Calculated properties

- GeSi2O6 (C222): HSE06@PBE calculated E_gap 6.6 eV
- KScTi2O6 (Amm2): DFT-PBEsol calculated E_gap 2.3 eV
- Ge2SbScS5 (P3m1): PBE0 calculated E_gap 1.7 eV
- W2MoCrN4 (Cm), +1.5% equibiaxial strain in (100): DFT-PBE (remark: doubtful) calculated E_gap 0.0 eV
- Sn2BiTaO6 (R-3): LAK calculated E_gap 2.3 eV
- Pb3Si5 (Pmm2), +2% equibiaxial strain in (001): DFT-r2SCAN calculated E_gap 0.0 eV
- Mo2Se3Te (Imm2), +1.5% biaxial strain in the (010) plane: DFT (LDA) calculated E_gap 0.5 eV [expt.: Mo2Se3Te (alloy, P63/mmc): optical gap 1.42 eV (1 layer, photoluminescence peak)]
- A15 V3Ga (Pm-3n), spins ferromagnetic: DFT-PBEsol calculated E_gap 0.0 eV [expt.: V3Ga (β, Cr3Si type, Pm-3n): band gap 0 eV (a metal, no gap)]
- PbSe (lead monoselenide) (Cmcm), under 1 GPa pressure: DFT (LDA) (remark: doubtful: the k-points may have missed a band edge, or a crossing of bands) calculated E_gap 0.6 eV [expt.: PbSe (phase not stated) at ambient pressure: band gap 0.26 eV (direct, at L point)]
- Na2SnWO6 (R-3), -0.75% equibiaxial strain in (0001): HSE06@PBE calculated E_gap 4.8 eV
- RhPtP2F2 (P3m1), under 1.5 GPa pressure: TPSS calculated E_gap 0.0 eV
- GeTe (Ibam): DFT-r2SCAN calculated E_gap 0.2 eV [expt.: GeTe (R3m): optical gap 0.8 eV (crystalline, approximate absorption edge, probably Burstein-shifted above the true gap)]
- CaGa2 (R-3m), fixed CaSi2 cell: WC calculated E_gap 0.0 eV
- SrNi2As2 (I4/mmm), +3% equibiaxial strain in (001): DFT-PBE calculated E_gap 0.0 eV [expt.: unstrained SrNi2As2 (I4/mmm): band gap 0 eV (a metal, no gap)]
- Sc2GaAlO6 (R3): DFT-HSE06 calculated E_gap 6.4 eV
- GeSi6C7 (R3m): r2SCAN+rVV10 calculated E_gap 2.0 eV
- indium monoantimonide-IV (Cmcm), uniaxial strain ε = +0.8% along [001]: DFT-PBEsol calculated E_gap 0.0 eV [expt.: unstrained InSb (sphalerite, F-43m): band gap 0.18 eV (at Γ)]
- GeSi7 (Amm2), at 4.5 GPa: HSE06@PBE calculated E_gap 1.0 eV
- ordered ZnSe0.5S0.5 (P-4m2), +2% equibiaxial strain in (001): GW (G0W0@PBE) calculated E_gap 2.5 eV
- Hf2MoN3 (P-3m1): DFT-r2SCAN calculated E_gap 0.0 eV
- Cs2Ge2Br3I3 (Cm): PBE+D3(BJ) calculated E_gap 0.5 eV
- MgCdZn2S4 (P3m1): HSE06@PBE calculated E_gap 2.8 eV
- ZrNBr, sheet, -2% biaxial strain in its plane: HSE06@PBE calculated E_gap 3.4 eV
- W2Mo2STe7 (Pm), uniaxial strain ε = +2% along [100]: DFT-r2SCAN calculated E_gap 0.7 eV